{"compound": "Ca2MnO3", "space_group": "Immm", "system": "on the lattice of Ca2CuO3", "method": "PBEsol+SOC", "magnetic moment [μB/atom]": 0.54}
{"compound": "Ta4Pt", "space_group": "R-3m", "method": "DFT (PBEsol)", "B_0 [GPa]": 229}
{"compound": "CaCl2-type PtO2", "system": "-4.5% [001] uniaxial strain, lateral dimensions fixed", "method": "HSE06 hybrid DFT", "lowest Γ-point phonon frequency excluding acoustic modes (imaginary reported as negative) [cm⁻¹]": 192.1}
{"compound": "CsKAg2O4", "space_group": "C2", "method": "MACE-MPA-0 (machine-learned potential)", "cell volume per atom [A^3/atom]": 24.3}
{"compound": "RbLiCl2", "space_group": "Cmcm", "method": "r2SCAN meta-GGA", "cell volume per atom [A^3/atom]": 26.8}
{"compound": "SrNiAgZn2", "space_group": "Cmcm", "method": "r2SCAN meta-GGA", "lowest Γ-point phonon frequency excluding acoustic modes (imaginary reported as negative) [cm⁻¹]": 56.03}
{"compound": "Mg2SeTe", "space_group": "R-3m", "system": "uniaxial strain ε = -0.5% along [1-100]", "method": "r2SCAN meta-GGA", "strain energy [meV/atom]": 0.179, "uniaxial normal stress (compression negative) [GPa]": -0.482}
{"compound": "MgRu2Ge2", "space_group": "I4/mmm", "method": "HISS", "B_0 [GPa]": 152}
{"compound": "antiperovskite Sc3BIn", "space_group": "Pm-3m", "method": "PET-OMAD-S (machine-learned potential)", "cell volume per atom [A^3/atom]": 19.9, "expt.": "volume 18.96 Å³/atom (diffraction)"}
{"compound": "Ta4VC2N3", "space_group": "P3m1", "method": "PBEsol+SOC", "average DOS within approximately ±0.2 eV of the Fermi level [states/eV per atom]": 0.483}
{"compound": "BaLaAuTe3", "space_group": "P2_1/m", "method": "DFT (PBEsol)", "remark": "without LO-TO splitting", "top zone-centre optical mode [cm⁻¹]": 150}
{"compound": "BAlNAs", "space_group": "R3m", "method": "PET-OMat-S (machine-learned potential)", "C11 [GPa]": 158.8, "C12 [GPa]": 117.1, "C13 [GPa]": 10.42, "C33 [GPa]": 189.7, "C44 [GPa]": -249.2}
{"compound": "Co5Pd", "space_group": "P-3m1", "method": "MEAM (force field)", "remark": "without LO-TO splitting", "top zone-centre optical mode [cm⁻¹]": 314}
{"compound": "Ca2PdO4", "space_group": "Cmmm", "method": "r2SCAN meta-GGA", "cell volume per atom [A^3/atom]": 14.3}
{"compound": "Ti3Ag", "space_group": "Pm-3n", "method": "r2SCAN-L", "cell volume per atom [A^3/atom]": 16.9, "expt.": "Ti3Ag (P4/mmm): volume 17.31 Å³/atom (diffraction)"}
{"compound": "Sr5Se4Te", "space_group": "Immm", "method": "DD-r2SCANH", "computed minimum vertical band gap [eV]": 3.674}
{"compound": "InGaO3", "space_group": "R3c", "system": "(0001) in-plane biaxial strain of +1.5%", "method": "DFT (PBEsol)", "cell volume per atom [A^3/atom]": 11.2, "expt.": "unstrained InGaO3 (P63/mmc): volume 11.42 Å³/atom (diffraction)"}
{"compound": "Ti3Si4C7", "space_group": "R3m", "system": "+2% biaxial strain in the (10-10) plane", "method": "DD-r2SCANH", "computed band gap [eV]": 1.23}
{"compound": "ZrS2", "space_group": "Pbca", "method": "r2SCAN meta-GGA", "computed minimum vertical band gap [eV]": 1.317}
{"compound": "As3O4I", "space_group": "P4/mmm", "method": "LAK", "average DOS within approximately ±0.2 eV of the Fermi level [states/eV per atom]": 0.041}
{"compound": "YPd2Al", "space_group": "P6_3/mmc", "method": "r2SCAN+SOC", "cell volume per atom [A^3/atom]": 18.7}
{"compound": "In3BP4", "space_group": "Amm2", "method": "SG4", "remark": "without LO-TO splitting", "top zone-centre optical mode [cm⁻¹]": 601}
{"compound": "CdI2-type SiS2", "space_group": "P-3m1", "system": "uniaxial strain ε = +0.5% along [11-20]", "method": "r2SCAN+D3(BJ)", "computed band gap [eV]": 1.68}
{"compound": "Tl2AlGaS4", "space_group": "I-42m", "method": "rMS-RPBEl", "average DOS within approximately ±0.2 eV of the Fermi level [states/eV per atom]": 0.111}